When Y5ScNi2Zn4 (C2/m) (+1% biaxial strain in the (001) plane) is calculated with HSE12s, the computed energy band gap is 0.00 eV. We ran r2SCAN+rVV10+SOC on Mo2IrAg2Pt3 (Pmm2) and found that its computed energy band gap is 0.00 eV. We ran DFT (PBEsol) on Ti6CrSb2 (Amm2) (+2% uniaxial strain along [001]) and found that its computed energy band gap is 0.00 eV. When VWB4 (Pmmm) (+2% uniaxial strain along [100], other dimensions held) is calculated with hybrid DFT (HSE06), the computed energy band gap is 0.00 eV. We ran hybrid DFT (HSE06) on PuO (R-3m) (+1.6% uniaxial strain along [1-100]) (remark: doubtful: the cells may be in different spin or electronic states, so their differences needn't come from the stated change) and found that its computed energy band gap is 0.00 eV. We ran HSE06+D3(BJ) on hexagonal GaTe (P63/mmc) (at 8 GPa) (remark: doubtful) and found that its computed energy band gap is 0.23 eV. Experiment gives GaTe (P63/mmc) a smallest direct gap of 1.45 eV (film, optical transmission). We ran DFT (PBEsol) on SnSiO4 (P6_3) and found that its computed energy band gap is 3.04 eV. When Ga5P2AsSb2 (I-4m2) (-3% biaxial strain in the (001) plane, other dimensions held) is calculated with DFT (r2SCAN), the computed energy band gap is 0.82 eV. We ran BLYP on Mg2Hg3Zn2Te7 (R3m) and found that its computed energy band gap is 0.30 eV. We ran hybrid DFT (HSE06) on SnZn4S3Se2 (Imm2) and found that its computed energy band gap is 1.38 eV. We ran HSE06+D3 on bromoform (CHBr3) (P6_3) (at 4.5 GPa) and found that its computed energy band gap is 4.69 eV. When Ba4Sn2Bi5 (P2/m) is calculated with AM05, the computed energy band gap is 0.00 eV.